Calculated properties

Experimentally, ZrN (Fm-3m) has a volume of 11.99 Å³/atom (diffraction). With DFT-LDA, we obtain for rock-salt ZrN (Fm-3m) an average volume per atom of 11 Å^3/atom.

With PET-MAD-S 1.6 (machine-learned potential), we obtain for InGaTe2 (I222) (-3% biaxial strain in the (001) plane) an average volume per atom of 30 Å^3/atom.

Calculations on ordered GeSe0.4Te0.6 (R-3m) (at 2 GPa) with TPSS yield an average volume per atom of 24 Å^3/atom.

Calculations on Be2Ti (Fd-3m) (at 9 GPa) with r2SCAN meta-GGA yield an average volume per atom of 10 Å^3/atom.

With PET-OMat-S (machine-learned potential), we obtain for HfWO5 (Pmn21) an average volume per atom of 15 Å^3/atom.

Measurements on MgF2 (P42/mnm) find a volume of 10.88 Å³/atom (diffraction). Calculations on MgF2 (Imma) (started as C2/m) with DFT (PBE) yield an average volume per atom of 19 Å^3/atom.

With DFT (PBE), we obtain for ordered Mo5Ge1.5Si1.5 (Fmm2) (-2.4% uniaxial strain along [100]) an average volume per atom of 15 Å^3/atom.

With DFT (PBEsol), we obtain for InGaPAs (P-4m2) (-3.6% biaxial strain in the (110) plane) an average volume per atom of 23 Å^3/atom.

Measurements on TiO2 (P42/mnm) find a volume of 10.41 Å³/atom (diffraction). With DFT-LDA, we obtain for rutile TiO2 (P42/mnm) an average volume per atom of 10 Å^3/atom.

Calculations on A15 V3Ga (Pm-3n) with BLYP yield an average volume per atom of 14 Å^3/atom.

With DFT-LDA, we obtain for LiMoPO5 (Pnma) an average volume per atom of 11 Å^3/atom.

In the lab, unstrained Mo4GaSe8 (F-43m) shows a volume of 20.17 Å³/atom (100 K, diffraction). Calculations on Mo4GaSe8 (F-43m) (+1.6% biaxial strain in the (001) plane) with PET-OMat-S (machine-learned potential) yield an average volume per atom of 21 Å^3/atom.

With optB88-vdW, we obtain for ordered W0.5Mo0.5S2 (P-6m2) (+2.25% biaxial strain in the (0001) plane) an average volume per atom of 19 Å^3/atom.

When unstrained LuNi5 (P6/mmm) is measured, the volume is 13.39 Å³/atom (diffraction). With MACE-MPA-0 (machine-learned potential), we obtain for LuNi5 (P6/mmm) (-1.2% biaxial strain in the (11-20) plane) an average volume per atom of 13 Å^3/atom.

Calculations on PtCoOSe (R3m) (+2.25% uniaxial strain along [1-100]) with optB88-vdW yield an average volume per atom of 14 Å^3/atom.

Experiment gives BN (F-43m) a volume of 5.91 Å³/atom (diffraction). Calculations on w-BN with PET-OMat-S (machine-learned potential) yield an average volume per atom of 6 Å^3/atom.

Calculations on CuPt-ordered In0.5Ga0.5As (R3m) (-1% biaxial strain in the (0001) plane) with PET-OMAD-S (machine-learned potential) yield an average volume per atom of 25 Å^3/atom.

Calculations on PdPtNi2Si4 (Pm) (+1.5% uniaxial strain along [010]) with r2SCAN meta-GGA yield an average volume per atom of 14 Å^3/atom.

When CuCl (P63mc) is measured, the volume is 21.25 Å³/atom (diffraction). With PET-OMAD-S+D3(BJ) (machine-learned potential), we obtain for wurtzite CuCl (P63mc) an average volume per atom of 18 Å^3/atom.

With rev-vdW-DF2, we obtain for NaAgB2C2 (P-3m1) an average volume per atom of 10 Å^3/atom.

With DFT (PBE), we obtain for ordered NiSi0.25Ge0.75 (Pm) (at 6 GPa) an average volume per atom of 13 Å^3/atom.

With PBE+D3(BJ), we obtain for Mo3NbS4Se4 (P3m1) an average volume per atom of 19 Å^3/atom.

With MACE-MPA-0 (machine-learned potential), we obtain for ordered Ga0.5Al0.5Sb (F-43m) an average volume per atom of 30 Å^3/atom.

With MACE-MPA-0 (machine-learned potential), we obtain for IrAg2CuAl2 (P-4m2) (at 4 GPa) an average volume per atom of 18 Å^3/atom.